{"formula": "Sc8RhCu2", "sg": "C2/m", "xc": "r²SCAN", "mean atomic volume [Å³ per atom]": 20}
{"formula": "ScPm2Rb3Te6", "sg": "C2/m", "xc": "r²SCAN+rVV10", "mean atomic volume [Å³ per atom]": 37}
{"formula": "Na3Bi2UTe6", "sg": "C2/m", "xc": "r²SCAN+rVV10", "mean atomic volume [Å³ per atom]": 33}
{"formula": "Zr2CS (zirconium carbosulfide)", "sg": "R3m", "xc": "r²SCAN", "mean atomic volume [Å³ per atom]": 15, "measured": "Zr2CS (P63/mmc): volume 15.12 Å³/atom (diffraction)"}
{"formula": "Cs4Rb3AgCl8", "sg": "C2/m", "xc": "r²SCAN+rVV10", "mean atomic volume [Å³ per atom]": 36}
{"formula": "Zn4La3Ge4", "sg": "Immm", "xc": "r²SCAN", "mean atomic volume [Å³ per atom]": 21}
{"formula": "Au9AgMg2", "sg": "P4/mmm", "xc": "r²SCAN", "mean atomic volume [Å³ per atom]": 17}
{"formula": "MnPbCs2F6", "sg": "Fm-3m", "xc": "r²SCAN+U", "mean atomic volume [Å³ per atom]": 19}